Computed values

According to HSE06, CuBi2VO6 (#12) (lattice fixed to that of CuBi2MnO6) has a maximum atom-resolved spin moment of 0.831 Bohr magnetons.
According to PET-MAD-S 1.6 (machine-learned potential), CaLaIrZn (#38) has a ΔH_f of -0.56 eV atom⁻¹.
At the PET-OMAD-S (machine-learned potential) level, HfIn3N4 (#221) shows a polycrystalline transverse sound velocity of 3.117 km s⁻¹ and a Debye temperature from elastic constants of 445.8 K.
At the optB88-vdW level, antimony selenide (Sb2Se3) (#12) shows a volume per atom of 28.4 A^3/atom. Measurements on Sb2Se3 (Pnma) find a volume of 26.92 Å³/atom (diffraction).